First-principles data

At the DFT-LDA level, CeB6 (space group Pm-3m) (+0.5% uniaxial strain along [111]) shows a net spin moment of 0.10 μ_B/atom.
At the DFT (PBEsol) level, RuCo2NiSi8 (space group P4/mmm) (at 8 GPa) shows a volumetric strain of -3.884 %.
At the DFT-LDA level, PtCoHfSi2 (space group Cmme, orthorhombic) shows a N(E) within ~0.2 eV of EF of 0.609 states/eV per atom, a spin polarization around the Fermi energy of 9.41 % and a largest local spin magnetic moment μ_spin of 0.300 μB.
At the AM05 level, hexagonal WN (space group P-6m2, hexagonal) (-1.5% biaxial strain in the (0001) plane) shows an atomic volume of 9.9 Å³ per atom. In the lab, unstrained WN (P-6m2) shows a volume of 10.23 Å³/atom (diffraction).
According to DFT (PBEsol), SnSi3 (space group P3m1, trigonal) (at 3 GPa) (remark: without LO-TO splitting) has a highest optical phonon frequency at Γ of 477 cm⁻¹.
At the rVV10 level, WMoTeSe3 (space group P1) (+2% uniaxial strain along [001], other dimensions held) (remark: doubtful: it relaxed to a cell whose proportions differ from the given one's by over 8%) shows an effective mass of electrons of 0.72 m_e.
At the DFT (PBEsol) level, MnMg3O4 (space group Pm-3m, cubic) shows an a of 4.262 Å, a density of 4.114 g/cm³ and an average nearest-neighbor distance of 2.131 Å.
According to PET-MAD-S 1.6 (machine-learned potential), β-AuTi3 (+1% biaxial strain in the (001) plane) has an E(ε) − E(0) of 2.762 meV/atom and an average in-plane normal stress (+ tensile, − compressive) of 2.653 GPa.
At the SCAN level, MgO (space group Fm-3m) shows an atomic volume of 9.3 Å³ per atom. When it is measured, the volume is 9.33 Å³/atom (diffraction).
According to DFT (PBEsol), BiInK2I6 (space group Fm-3m, cubic) has an atomic volume of 46.9 Å³ per atom.
At the DFT (PBEsol) level, Pt7Ir (space group Cmmm, orthorhombic) (-1.5% biaxial strain in the (001) plane) shows a N(E) within ~0.2 eV of EF of 1.607 states/eV per atom, an E(ε) − E(0) of 7.065 meV/atom and an average in-plane normal stress (+ tensile, − compressive) of -5.326 GPa.
According to r2SCAN+rVV10, ZnMgO2 (space group P3m1, trigonal) has a calculated Eg^dir of 2.273 eV. Measurements on ZnMgO2 (alloy, P63mc) find a band gap of 4.5 eV (film).
According to PET-OMat-S (machine-learned potential), RhMo (space group P-6m2, hexagonal) has an atomic volume of 14.8 Å³ per atom.
At the SevenNet-l3i5 (machine-learned potential) level, a 2D form of GaLiCl4 shows a frequency of the lowest Γ-point optical mode (negative values denote imaginary frequencies) of 61.49 cm⁻¹.
According to rev-vdW-DF2, α-GeSe (space group Pnma) has an atomic volume of 23.6 Å³ per atom. Measurements on it find a volume of 22.91 Å³/atom (diffraction).
At the r2SCAN+D3(BJ) level, MoW3S6Te2 (space group Pm, monoclinic) (+1.5% biaxial strain in the (001) plane, other dimensions held) shows a hole effective mass (harmonic mean over directions) of 0.791 m_e, an E(ε) − E(0) of 6.608 meV/atom and an average in-plane normal stress (+ tensile, − compressive) of 3.559 GPa.
According to DFT (PBE), TiSnPb2O6 (space group Pmm2, orthorhombic) (+1.6% biaxial strain in the (001) plane, other dimensions held) (remark: doubtful) has a hole effective mass (harmonic mean over directions) of 0.760 m_e.
According to DFT-LDA, BN (space group P63/mmc, hexagonal) (started as NiAs type) (remark: doubtful: it includes the strain energy of another functional's geometry) has a ΔE relative to P-6m2 of 1688 meV/atom.
According to DFT (PBEsol), Hf3Si3N8 (space group P-6, hexagonal) has an atomic volume of 13.4 Å³ per atom.
At the PET-OMat-S (machine-learned potential) level, LiNbO3-type SnMgO3 (-2% uniaxial strain along [0001]) shows a frequency of the lowest Γ-point optical mode (negative values denote imaginary frequencies) of 182.3 cm⁻¹.
According to MACE-MPA-0 (machine-learned potential), NiCoIrSi6 (space group I4mm, tetragonal) has an atomic volume of 14.0 Å³ per atom.
According to HSE06@PBE, TlKTeCl6 (space group I-4m2, tetragonal) has a calculated band-gap energy of 3.01 eV.
According to DFT (PBE), InSc4N5 (space group R-3m, rhombohedral) (+0.8% biaxial strain in the (0001) plane) has an atomic volume of 12.0 Å³ per atom.
At the r2SCAN meta-GGA level, willemite-II Si3N4 (space group I-43d) shows a Poisson's ratio (Hill) of 0.250, an estimated Vickers hardness (empirical correlation) of 24.87 GPa, a vL (polycrystal) of 11.91 km s⁻¹, a transverse sound velocity vt of the polycrystalline aggregate of 6.875 km s⁻¹ and a Debye temperature derived from elastic moduli of 1071 K. Experiment gives Si3N4 (phase not stated) a Poisson's ratio of 0.23 (ceramic, 298 K, sintered with Y2O3 sintering aid), a longitudinal speed of sound of 10.66 km/s (ceramic, sample density 3.15 g/cm3), a transverse speed of sound of 6.25 km/s (approximate) and a Debye temperature of 1150 K. Experiment gives Si3N4 (β, P63/m) a Vickers hardness of 16 GPa.